First-principles data

ZrSi₅Ge₆ in Cm
functional: vdW-DF-cx
V/N: 21.2 Å3/atom

KScHf₂O₆ in Amm2, at p = 7.5 GPa
functional: PBE
V/N: 13.3 Å3/atom

CsNO in Amm2
functional: r2SCAN
V/N: 21.0 Å3/atom

InAlSb₂ in P-4m2, at p = 4 GPa
functional: LDA
V/N: 28.9 Å3/atom

α-quartz GeO₂ in P3₁21
functional: SevenNet-l3i5+D3(BJ) (machine-learned potential)
V/N: 13.8 Å3/atom
observed: volume 13.54 Å³/atom (298 K, diffraction)

WMo₂ in Fmmm
functional: PET-MAD-S 1.6 (machine-learned potential)
V/N: 15.9 Å3/atom

LuYTa₂O₈ in C2
functional: r2SCAN
V/N: 12.0 Å3/atom

Al₃InN₄ in P-43m, ordered P-42m structure
functional: r2SCAN
V/N: 11.6 Å3/atom

CoNi₃O₄ in P2/m
functional: rigid-ion Morse (force field)
V/N: 9.3 Å3/atom

TaAs in Fm-3m
functional: PET-OMat-S (machine-learned potential)
V/N: 18.3 Å3/atom

HfGeO₄ in Cmmm
functional: MACE-MPA-0 (machine-learned potential)
V/N: 11.2 Å3/atom
observed: HfGeO4 (I41/a): volume 10.34 Å³/atom (diffraction)

Cr₂O₃S₃ in Cmmm
functional: CHGNet 0.3.0 (machine-learned potential)
V/N: 16.9 Å3/atom

LaNi₂Ge₂ in I4/mmm
functional: r2SCAN
V/N: 17.3 Å3/atom

BeCd₂SSe₂ in Imm2
functional: PBE
V/N: 23.7 Å3/atom

B2 TiRu
functional: PBE
V/N: 14.6 Å3/atom
observed: volume 14.47 Å³/atom (diffraction)

InAl₃O₆ in Cm, (100)-plane biaxial strain: -2.25%
functional: PBEsol
V/N: 10.4 Å3/atom

InGaP2 in P3m1
functional: PBEsol+D3(BJ)
V/N: 22.3 Å3/atom

TiSiC₂ in P3m1
functional: PBEsol
V/N: 11.6 Å3/atom

InAlO₂ in P4/mmm
functional: PBE+D3(BJ)
V/N: 14.2 Å3/atom

Al2In2BiAs2Sb in Pmm2, -3% uniaxial strain along [010]
functional: PBE+D3
V/N: 29.2 Å3/atom

CsRbSr₂I₆ in P4/mmm, at p = 2 GPa
functional: PET-MAD-S 1.6 (machine-learned potential)
V/N: 46.9 Å3/atom

BeZnO2 in Pmn21
functional: PBE
V/N: 9.4 Å3/atom

MnAu in Pm-3m
functional: PBEsol
remark: not the ground state
V/N: 15.9 Å3/atom

CsCl-type IrAl, at p = 2.5 GPa
functional: SCAN
V/N: 13.0 Å3/atom

LiCaGa in P-6m2, -2.4% biaxial strain in the (0001) plane
functional: PBEsol
V/N: 21.8 Å3/atom

ε-CoSi
functional: SevenNet-0 (machine-learned potential)
V/N: 10.9 Å3/atom

YGaN₂ in R-3m
functional: AM05
V/N: 11.9 Å3/atom

CrVO₃ in R3c
functional: MACE-MPA-0 (machine-learned potential)
V/N: 10.5 Å3/atom

MgCd₃O₄ in P3m1
functional: r2SCAN
V/N: 15.3 Å3/atom

TaNb₄N₅ in P-6m2
functional: MACE-MPA-0 (machine-learned potential)
V/N: 10.9 Å3/atom

In₃PAs₂ in P3m1, -2% [0001] uniaxial strain
functional: GFN1-xTB (tight binding)
V/N: 27.3 Å3/atom

H₂TiTeO₆ in R-3
functional: r2SCAN
V/N: 8.4 Å3/atom